First-principles data

Formula; Symmetry; Case; Method; Remark; Result; experiment
Al2Mn2PbSi; No. 99; -; DFT-LDA; -; volume 15.4 Å³/atom; -
GeNbSi3W; No. 8; -; GGA-PBE; -; volume 14.7 Å³/atom; -
ordered Ge1.5Si1.5N4; No. 44; +3% (001) biaxial strain, out-of-plane dimension fixed; DFT-LDA; -; "hole mass (harmonic mean over directions) 0.758 m_e; energy relative to the unstrained cell 30.47 meV/atom; mean in-plane stress, positive in tension 16.98 GPa"; -
InLa2; No. 194; biaxially strained by +1% in the (0001) plane; GGA-PBE; -; density of states within about 0.2 eV of the Fermi level 1.632 states/eV per atom; -
ordered In0.75Ga0.25P; No. 215; -3.6% strain applied along the [110] axis; GGA-PBEsol; -; volume 23.6 Å³/atom; -
AsIn3Sb2; No. 8; Imm2 ordered phase; GGA-PBE; -; volume 34.1 Å³/atom; -
AuLiO; No. 70; at 20 gigapascals; PET-MAD-S 1.6 (machine-learned potential); -; volume 10.8 Å³/atom; -
AuPdSn8; No. 21; -1.5% strain applied along the [010] axis; revPBE; -; density of states within about 0.2 eV of the Fermi level 0.416 states/eV per atom; -
ordered Ge0.875Si0.125; No. 156; -; DFT-LDA; doubtful: it includes the strain energy of another functional's geometry; formation energy 0.02 eV/atom; -
Fe4N (tetrairon mononitride); No. 221; spin polarization neglected; GGA-PBEsol; -; volume 9.5 Å³/atom; Fe4N (P-43m): volume 10.89 Å³/atom (diffraction)
Se3ThZn; No. 63; -; SevenNet-l3i5 (machine-learned potential); without LO-TO splitting; highest zone-center phonon frequency 218 cm-1; -
GeO6SnZn2; No. 146; biaxially strained by -0.8% in the (0001) plane; GGA-PBEsol; -; mean electron effective mass 0.21 m_e; -
C2Ge4Si5Zr; No. 8; -; rSCAN; doubtful; density of states within about 0.4 eV of the Fermi level 0.068 states/eV per atom; -
CrO6W; No. 99; -; revTPSS; -; formation energy -1.60 eV/atom; -
BiPb; No. 123; in the unit cell of NaBi; PW91; -; bulk modulus 70 GPa; -
Ge3Si; P-3m1; +1.6% uniaxial strain along [0001], other dimensions held; GFN1-xTB (tight binding); without LO-TO splitting; highest zone-center phonon frequency 315 cm-1; -
N6Nb4TaZr; No. 156; at 10 gigapascals; GGA-PBE; -; "lattice constant a 3.117 Å; lattice constant c 15.20 Å; density 9.453 g/cm³; mean distance to the nearest neighbour 2.189 Å; shortest distance from Zr to its first shell of neighbours 2.242 Å; longest distance from Zr to its first shell of neighbours 2.264 Å"; -
NSiW2; No. 123; -; GGA-PBE; -; "density of states within about 0.2 eV of the Fermi level 0.784 states/eV per atom; mean Fermi velocity 4.244 10⁵ m/s"; -
S2Sb2SnTe2; No. 160; biaxially strained by +2.4% in the (0001) plane; rev-vdW-DF2; -; "lattice constant a 4.260 Å; lattice constant c 38.20 Å; density 5.655 g/cm³; mean distance to the nearest neighbour 2.894 Å; shortest distance from S to its first shell of neighbours 2.771 Å; longest distance from S to its first shell of neighbours 3.161 Å"; -
ordered W0.5Mo0.5O3; -; free-standing 2D crystal, +1.6% in-plane biaxial strain; GGA-PBEsol; doubtful; mean electron effective mass 0.70 m_e; -
CoTe2 (cobalt ditelluride); -; free-standing 2D crystal, +1% in-plane biaxial strain; revPBE; -; work function 4.82 eV; -
Hf3N5Ru2; No. 71; -; PW91; -; calculated band gap 0.00 eV; -
GaInO6Y2; No. 187; in the unit cell of Sc2InGaO6; BLYP; -; calculated band gap 2.78 eV; -
Al2PSb; R3m; +0.8% biaxial strain in the (0001) plane; GGA-PBEsol; without LO-TO splitting; highest zone-center phonon frequency 411 cm-1; -
ordered Mg0.5Cd0.5Se; No. 160; -; GGA-PBEsol; -; volume 27.2 Å³/atom; -
InGa3AlSb5; Imm2; +1.2% biaxial strain in the (001) plane; PBE+D4; -; mean in-plane stress, positive in tension 0.799 GPa; -
C11b CuHf2; -; -; PET-OMat-S (machine-learned potential); without LO-TO splitting; highest zone-center phonon frequency 158 cm-1; -
AsBaCdF; No. 129; +2% strain applied along the [001] axis; DFT-LDA; -; hole mass (harmonic mean over directions) 0.324 m_e; -
Cs2NaO4V; No. 11; -; PBE+U; -; "lattice constant a 6.196 Å; lattice constant b 6.288 Å; lattice constant c 8.429 Å; β of the conventional cell 93.20 °"; a = 8.399, b = 6.247, c = 6.148 Å (diffraction, on the paper's own axes)
ordered AlP0.5As0.5; No. 160; -; SevenNet-l3i5 (machine-learned potential); -; lowest optical phonon at the zone centre (negative if imaginary) 63.80 cm⁻¹; -
CoFeNi2; No. 25; -; EAM (force field); without LO-TO splitting; highest zone-center phonon frequency 311 cm-1; -
Ir8Nb3Ti; No. 115; -; MACE-MPA-0 (machine-learned potential); without LO-TO splitting; highest zone-center phonon frequency 267 cm-1; -